compound; symmetry; measured; method; result
RhIrAl2; P4/mmm; -; r2SCAN; enthalpy of formation -1.10 eV atom⁻¹
CdI2-type silicon disulfide; -; -; r2SCAN; high-frequency dielectric constant ε_∞ (r2SCAN) 6.21
Nd3GaO6; Cmc2_1, orthorhombic; volume 14.77 Å³/atom (diffraction); r2SCAN; volume per atom 14.9 Å^3/atom
Sr2ZrSi3O10; P-1, triclinic; -; r2SCAN, of the electrons alone, at long wavelengths; "refractive index 1.815; n_max − n_min 0.052"
Cs2MnVBr6; Fm-3m; -; r2SCAN+U+rVV10; "m*_DOS,e 0.89 mₑ; smallest splitting between the lowest and next conduction bands near the conduction band minimum 1.17 eV; m*_e along the lightest axis 0.69 mₑ; largest principal value of the conduction-band effective mass tensor 0.69 mₑ; interband spacing to the next-higher band at the electron band edge 1.41 eV; valence-band DOS effective mass 9.04 mₑ"
TaMoPt4; Pmmm; -; rev-vdW-DF2; enthalpy of formation -0.57 eV atom⁻¹
LaNi2P2; I4/mmm; -; r2SCAN; enthalpy of formation -1.06 eV atom⁻¹
LiNb3I8; P3m1, trigonal; -; r2SCAN+D4; average electron effective mass 14.46 mₑ
PaNi5H; F-43m, cubic; -; r2SCAN; "density 10.70 g cm⁻³; crystal binding energy relative to isolated atoms 4.81 eV atom⁻¹; density of states at the Fermi level 0.202 per eV per atom"
YCBr; C2/m, monoclinic; -; PBEsol; volume per atom 21.7 Å^3/atom
Nd2Ti3O9; P-3c1, trigonal; -; r2SCAN; enthalpy of formation -3.49 eV atom⁻¹
Ba2GeS3F2; Pnma, orthorhombic; -; r2SCAN; total magnetic moment per atom 0.00 μB per atom